Task: estimate the SCAN result for NaLiTa2S4 (space group P-3m1).
Answer: theoretical widest gap near the Fermi level 0.816 eV and theoretical gap between filled and empty levels 0.816 eV

Q: What does DD-PBE0 give for a Ga substitutional on Sn (GaSn) in triclinic TlSnCl$_{3}$ (thallium tin trichloride) (space group No. 2) (substituted fraction x = 1/6) (remark: doubtful)?
A: The theoretical widest gap near the Fermi level is 1.958 eV.

Task: estimate the DFT-r2SCAN result for a Pt substitutional on Cu (PtCu) in trigonal CsCu$_{3}$O$_{2}$ (space group No. 164) (dopant: Pt, 11.1%) (remark: doubtful: the moment doesn't fit the electron count, so bands are partly filled on this k-mesh).
Answer: theoretical widest gap near the Fermi level 1.375 eV and theoretical gap between filled and empty levels 0.000 eV

Task: estimate the DFT-HSE06 result for Ca2ZrPbO6 (space group R3).
Answer: theoretical widest gap near the Fermi level 4.130 eV and theoretical gap between filled and empty levels 4.130 eV

Task: estimate the DFT-HSE06 result for an As substitutional on Se (AsSe) (next to 6 Pb) in orthorhombic Pb$_{3}$S$_{2}$Se$_{2}$Sn (space group No. 25) (substituted fraction x = 1/8).
Answer: theoretical widest gap near the Fermi level 0.240 eV and theoretical gap between filled and empty levels 0.000 eV

Task: estimate the DSH result for wurtzite cadmium selenide (space group No. 186).
Answer: theoretical widest gap near the Fermi level 1.759 eV and theoretical gap between filled and empty levels 1.759 eV
Measurements on it find a band gap of 1.74 eV (300 K).

Q: What does DFT-HSE06 give for neutral antisite Ge on the Pb sublattice (GePb) in monoclinic GeLi$_{2}$PbS$_{3}$Se (space group No. 8) (32-atom supercell)?
A: The theoretical widest gap near the Fermi level is 2.604 eV and the theoretical gap between filled and empty levels is 2.604 eV.

Q: What does EV93 give for Ge at the Sb position (5-fold site) in a sheet of InSb2S4F (1 in 8) (remark: doubtful)?
A: The theoretical widest gap near the Fermi level is 0.838 eV.

Task: estimate the DFT-HSE06 result for an In substitutional on Zn (InZn) in monoclinic CuGaSe$_{3}$Zn (space group No. 8) (substituted fraction x = 1/6).
Answer: theoretical widest gap near the Fermi level 0.918 eV and theoretical gap between filled and empty levels 0.000 eV

Q: What does DFT-HSE06 give for Zn substituting for Al in Sc2InAlN4 (space group Cmmm) (1 in 6)?
A: The theoretical widest gap near the Fermi level is 1.995 eV and the theoretical gap between filled and empty levels is 0.000 eV.

Task: estimate the DFT-HSE06 result for a Se substitutional on Cl (SeCl) in monoclinic Cl$_{2}$O$_{5}$Sb$_{4}$ (space group No. 14) (substituted fraction x = 1/8).
Answer: theoretical widest gap near the Fermi level 2.136 eV, theoretical gap between filled and empty levels 1.252 eV, net spin moment of the cell 1 μB and largest spin moment on one atom 0.478 μB
Experimentally, undoped Cl2O5Sb4 (monoclinic, P21/c) has a band gap of 3.37 eV (powder, UV-vis diffuse reflectance).

Q: What does r²SCAN+rVV10 give for orthorhombic K$_{2}$HN$_{3}$C$_{3}$O$_{3}$ (space group No. 63)?
A: The theoretical widest gap near the Fermi level is 4.986 eV and the theoretical gap between filled and empty levels is 4.986 eV.
Measurements on it find an optical gap of 4.94 eV (UV absorption cut-off edge).

Q: What does HLE17 give for a neutral O vacancy (VO) (site 1 of 2) in tetragonal Sr$_{2}$AlNbO$_{6}$ (strontium aluminum niobate) (space group No. 87) (40-atom supercell)?
A: The theoretical widest gap near the Fermi level is 2.908 eV and the theoretical gap between filled and empty levels is 0.362 eV.

Q: What does rev-vdW-DF2 give for rhombohedral GePt$_{2}$SiTi$_{2}$ (space group No. 160)?
A: The theoretical widest gap near the Fermi level is 0.887 eV and the theoretical gap between filled and empty levels is 0.887 eV.

Q: What does DFT-HSE06 give for double perovskite La$_{2}$MgO$_{6}$Pt?
A: The theoretical widest gap near the Fermi level is 3.969 eV and the theoretical gap between filled and empty levels is 3.969 eV.

Q: What does DFT-r2SCAN give for an I substitutional on Cl (ICl) (site 2 of 3) in monoclinic Cl$_{6}$HfHg$_{3}$S$_{2}$ (space group No. 14) (substituted fraction x = 1/24)?
A: The theoretical widest gap near the Fermi level is 2.792 eV and the theoretical gap between filled and empty levels is 2.792 eV.